Computed values

AsLi2Rb (#225); LDA (remark: without LO-TO splitting); highest Γ-point phonon frequency: 260 1/cm
zinc-blende AlAs (F-43m), +2% biaxial strain in the (111) plane; r²SCAN (remark: without LO-TO splitting); highest Γ-point phonon frequency: 352 1/cm [experiment: unstrained AlAs (zinc blende, F-43m): highest zone-centre phonon = 363 cm⁻¹ (Raman)]